Q: What does DFT (PBEsol) give for Cr$_2$CdC in Cm (↑↑↓) (remark: doubtful)?
A: The net magnetic moment is 0.05 μB per atom.

Task: estimate the DFT-LDA result for FeRuO$_4$ in Imm2.
Answer: net magnetic moment 0.00 μB per atom

Q: What does DFT (PBEsol) give for Mo$_6$Co$_7$ mu phase (at p = 1.5 GPa)?
A: The net magnetic moment is 0.14 μB per atom.

Q: What does PBEsol+SOC give for Au$_7$Co in Fm$\bar{3}$m (at the lattice parameters of Ir$_7$Co)?
A: The net magnetic moment is 0.14 μB per atom.

Task: estimate the PBEsol+SOC result for ZrRuCoGe in F$\bar{4}$3m.
Answer: net magnetic moment 0.25 μB per atom

Q: What does HSE06 hybrid DFT give for VPbO2 in R-3m (spins up-up-down-down)?
A: The net magnetic moment is 0.00 μB per atom.

Q: What does HSE06 hybrid DFT give for LaGdNi$_4$Ga$_2$ in P$\bar{6}$m2 (at p = 12 GPa)?
A: The net magnetic moment is 0.90 μB per atom.

Task: estimate the r2SCAN+D3(BJ) result for TaWV2S8 in Pmm2 (spins alternating (010) planes).
Answer: net magnetic moment 0.11 μB per atom

In experiments on Fe5B2Si (I4/mcm), the saturation moment per atom is 1.133 μB (tetragonal Cr5B3 type, ceramic, 5 K, SQUID magnetometry).
Task: estimate the MS-B86bl result for Fe5B2Si in I4/mcm.
Answer: net magnetic moment 1.18 μB per atom

Measurements on Co0.25Pt0.75 (Pm-3m) find a saturation moment per atom of 0.7 μB.
Q: What does DFT (PBEsol) give for CoPt$_3$ in P4/mmm?
A: The net magnetic moment is 0.70 μB per atom.

Task: estimate the PBEsol+SOC result for HfZrIr$_2$Co$_2$In$_2$ in P$\bar{4}$m2 (-1.6% biaxial strain parallel to (001)).
Answer: net magnetic moment 0.23 μB per atom

Task: estimate the DFT (PBEsol) result for Sr2CoWO6 in Fm-3m (constrained to the Ba2CoWO6 lattice).
Answer: net magnetic moment 0.30 μB per atom

Q: What does r2SCAN meta-GGA give for GdVO4 in I41/amd?
A: The net magnetic moment is 1.17 μB per atom.

Q: What does r2SCAN meta-GGA give for Na2AlFeO4 in P2/m?
A: The net magnetic moment is 0.00 μB per atom.

Task: estimate the DFT (PBEsol) result for VMnPt4Al2 in P4mm.
Answer: net magnetic moment 0.00 μB per atom

Q: What does r2SCAN+rVV10+SOC give for CrSeS in P3m1 (at the lattice parameters of VSeS)?
A: The net magnetic moment is 0.78 μB per atom.

Measurements on unstrained VAu4 (Ni4Mo type, I4/m) find a saturation moment per atom of 0.184 μB.
Q: What does optB86b-vdW give for VAu$_4$ in C2/m (-2.4% biaxial strain parallel to (001))?
A: The net magnetic moment is 0.00 μB per atom.

Q: What does DFT (PBEsol) give for NiCr2SnO6 in R3?
A: The net magnetic moment is 0.40 μB per atom.

Q: What does r2SCAN meta-GGA give for Co$_2$Ni$_3$Pt$_3$Al$_4$ in Pm?
A: The net magnetic moment is 0.34 μB per atom.

Q: What does SCAN+rVV10 give for ScAgCu2F8 in I-4 (+2.4% biaxial strain in the (001) plane)?
A: The net magnetic moment is 0.17 μB per atom.

Q: What does MVS give for Sc2Fe2CSn2 in C2/m (spins ferromagnetic)?
A: The net magnetic moment is 0.79 μB per atom.

Task: estimate the MVS result for FeCoNi2 in Imm2 (on the lattice of RuCoNi2).
Answer: net magnetic moment 1.57 μB per atom

Task: estimate the DFT (PBEsol) result for Pt4Ni3 in R3 (spins ferromagnetic).
Answer: net magnetic moment 0.46 μB per atom

Q: What does DFT (PBEsol) give for FeNbO$_3$ in R$\bar{3}$c?
A: The net magnetic moment is 0.60 μB per atom.